We ran GW (G0W0 from PBE) on beta-GaN and found that its calculated band gap is 2.34 eV. Experiment gives it a band gap of 3.3 eV (zincblende, 0 K, direct). We ran LDA on CdZn5O6 (Cm) and found that its calculated band gap is 0.33 eV. We ran HSE06 on Pd2FeNiO4 (C2/m) and found that its calculated band gap is 0.00 eV. We ran r2SCAN+rVV10 on Pb2HfTiO6 (I4/m) and found that its calculated band gap is 2.52 eV. We ran HSE06 on MnBr2 (C2/m) and found that its calculated band gap is 4.36 eV. Experiment gives MnBr2 (P-3m1) a band gap of 5.1 eV (film, 2 layers, 1.7 K, scanning tunnelling spectroscopy). When MgZnO2 (I-42d) (+1% isotropic strain within the (100) plane) is calculated with GW (G0W0 from PBE), the calculated band gap is 3.80 eV. Measurements on Mg0.5Zn0.5O (alloy) find a band gap of 4.5 eV (film). When Rb4HCl3 (P4/mmm) (-1.5% biaxial strain in the (100) plane, other dimensions held) is calculated with PBE0@PBE, the calculated band gap is 5.14 eV. When ScInN2 (P-3m1) (uniaxial strain ε = -2.4% along [0001]) is calculated with revTPSS, the calculated band gap is 0.86 eV. We ran PBEsol on a sheet of HfZrTi2Se8 and found that its calculated band gap is 0.00 eV. We ran LDA on Ga2TeS (Ima2) and found that its calculated band gap is 0.00 eV. We ran r2SCAN on Au5Ag (P2/m) and found that its calculated band gap is 0.00 eV. When WMoO6 (Fm-3m) (-2.4% isotropic strain within the (001) plane) is calculated with HSE06@PBE, the calculated band gap is 1.49 eV. When VOCl (Pmmn) (+2.25% biaxial strain in (001), no Poisson relaxation) is calculated with HSE06+D3(BJ), the calculated band gap is 2.51 eV. Experiment gives unstrained VOCl (Pmmn) a band gap of 2.0 eV (bulk). We ran PBE0 on B2AlP2As (P3m1) (+2.4% uniaxial strain along [0001], other dimensions held) and found that its calculated band gap is 1.82 eV. When V3CrO8 (Immm) is calculated with LDA, the calculated band gap is 0.00 eV. We ran PBE on InGa2As2Sb (P3m1) (+1.5% isotropic strain within the (0001) plane) and found that its calculated band gap is 0.00 eV. We ran HSEsol on ScTaO4 (P-4m2) (using the YTaO4 cell parameters) and found that its calculated band gap is 4.00 eV. When VAlO3 (R3c) (ferromagnetic (10-10) sheets with alternating magnetization) is calculated with HSEsol, the calculated band gap is 2.94 eV. We ran WC on FePtNi6 (P4/mmm) (-4.5% biaxial strain in (001), no Poisson relaxation) and found that its calculated band gap is 0.00 eV. When Pb2SeTe (P3m1) is calculated with HSE06, the calculated band gap is 1.31 eV. In the lab, PbSe0.5Te0.5 (alloy, Fm-3m) shows a band gap of 0.3 eV (300 K, optical gap). We ran r2SCAN on BeAl (P-6m2) (at 6 GPa) and found that its calculated band gap is 0.00 eV. When hexagonal Ge2Sb2Te5 (P-3m1) ([1-100] axis strained by +2%, remaining dimensions unchanged) is calculated with PBE0@PBE, the calculated band gap is 0.99 eV. In the lab, unstrained Ge2Sb2Te5 (hexagonal, P-3m1) shows an optical gap of 0.5 eV. When Sr3Ir2O7 (Ccce) (-2% uniaxial strain along [100]) is calculated with r2SCAN, the calculated band gap is 0.00 eV. Measurements on unstrained Sr3Ir2O7 (tetragonal Ruddlesden-Popper n=2, Ccce) find a band gap of 0.13 eV (quoted earlier experiment). When Al2PAs (P-4m2) (using the Ga2PAs cell parameters) is calculated with LDA, the calculated band gap is 1.06 eV. When Al5BN6 (P3m1) is calculated with LDA, the calculated band gap is 4.36 eV. When Na2NiO2 (Immm) is calculated with B3LYP, the calculated band gap is 3.62 eV. When Ba4Ta2O9 (P63/m) (-1.2% biaxial strain in the (0001) plane) is calculated with HSEsol, the calculated band gap is 5.62 eV. We ran HSE06@PBE on Cs2PbCdCl6 (P4/mmm) (+1% biaxial strain in (001), no Poisson relaxation) and found that its calculated band gap is 2.05 eV. When CdZrO3 (R3c) (+1% biaxial strain in (10-10), no Poisson relaxation) is calculated with PBEsol, the calculated band gap is 2.48 eV. When Ge4SSe2Te (Pm) (uniaxial strain ε = +1% along [010]) is calculated with LDA, the calculated band gap is 0.58 eV. When Al3P2Sb (P3m1) (using the Ga3P2Sb cell parameters) is calculated with AM05, the calculated band gap is 0.26 eV. When Rb2CuSbCl6 (P-3m1) (at 6 GPa) is calculated with HSE06+D3(BJ), the calculated band gap is 3.20 eV.